Simulation summary

DFT-r2SCAN run on Cr₂(CN₂)₃ in R-3c, no. 167 finished: volume = 11.1 Å³/atom
DFT-r2SCAN run on Cs₄CuAlTe₄ in I222, no. 23 finished: net moment = 0.00 μB/atom
DFT-r2SCAN run on Zr₂Co₃Sb₂ in P-4m2, no. 115 finished: volume = 16.9 Å³/atom
DFT-r2SCAN run on Na2WReO6 in Fm-3m finished: energy of formation = -2.09 eV/atom
DFT-r2SCAN run on BaPb₂Bi in R-3m, no. 166 finished: energy of formation = -0.53 eV/atom
a learned potential, on a structure that the potential relaxed and DFT didn't run on Li₅BO₄ in Pmmn, no. 59 finished: volume by a learned potential, on a structure that it relaxed and DFT didn't = 7.84 Å³ per atom, formation energy by a learned potential, on a structure that it relaxed and DFT didn't = -2.359 eV per atom, energy above rivals by a learned potential, on a structure that it relaxed and DFT didn't = 45 meV per atom
DFT-r2SCAN run on Ba₄Nb₂O₉ in Imm2, no. 44 finished: net moment = 0.00 μB/atom
r²SCAN+rVV10 run on Rb₂CdPdCl₆ in Fm-3m, no. 225 finished: energy of formation = -1.57 eV/atom
r²SCAN+U, with Eu²⁺ and U = 5 eV run on EuCuScS3 in Cmcm finished: band gap with the 4f electrons by r2SCAN+U = 0.92 eV
DFT-r2SCAN run on BaSnMo2O6 in R3m finished: calculated band gap = 0.00 eV
DFT-PBE run on alpha-WB finished: density = 15.42 g/cm³, cohesive energy = 7.69 eV/atom, states at Fermi level = 0.30 per eV per atom; vs experiment: density = 16 g/cm³ (tetragonal, X-ray density), cohesive energy = 7.73 eV per atom (tetragonal, atomization energy from thermochemical data at 298 K)
r²SCAN+rVV10 run on FrCs4AgBi2 in R-3m finished: net moment = 0.00 μB/atom
DFT-PBE run on Co2VGa in Fm-3m finished: net moment = 0.50 μB/atom; vs experiment: saturation moment per atom = 0.48 μB
HSE06 with spin-orbit coupling run on Na₂LuBiS₄ in I-4m2, no. 119 finished: excess of the least direct gap over the band gap by HSE06 with spin-orbit coupling = 0.02 eV, narrowing of HSE06's band gap by spin-orbit coupling = 1.08 eV
HSEsol run on RbAgCl₃ in I4/mmm, no. 139 finished: calculated band gap = 0.00 eV
DFT-r2SCAN run on PdTlPb₆ in Cm, no. 8 finished: density = 11.09 g/cm³, energy above competing phases = 29 meV/atom, cohesive energy = 2.95 eV/atom, states at Fermi level = 0.53 per eV per atom
DFT-r2SCAN run on crednerite (CuMnO₂) finished: density = 5.46 g/cm³, cohesive energy = 4.72 eV/atom; vs experiment: density = 5.34 g/cm³ (crednerite)
DFT-r2SCAN run on Cu₄NiO₅ in C2/m, no. 12 finished: density = 6.28 g/cm³, cohesive energy = 4.19 eV/atom
DFT-HSE06 run on AgLaOS in P4/nmm, no. 129 finished: energy of formation = -2.14 eV/atom
DFT-r2SCAN run on fluorite-type PbF₂ finished: net moment = 0.00 μB/atom
DFT-r2SCAN run on LaFe₃CoB₄ in Pc, no. 7, non-spin-polarized finished: density = 7.17 g/cm³, cohesive energy = 5.53 eV/atom, states at Fermi level = 0.113 per eV per atom
DFT-r2SCAN run on La5Rh3In2 in I213 finished: energy of formation = -0.74 eV/atom
DFT-PBE run on BaB₆ in Pm-3m, no. 221 finished: density = 4.32 g/cm³, cohesive energy = 6.06 eV/atom, states at Fermi level = 0.02 per eV per atom; vs experiment: density = 4.36 g/cm³ (cubic, 289 K)
G0W0 from r²SCAN run on Mg(ClO₄)₂·4H₂O in C2/m, no. 12 finished: calculated least direct gap by G0W0 with spin-orbit coupling = 9.83 eV, calculated excess of the least direct gap over the band gap by G0W0 with spin-orbit coupling = 0.05 eV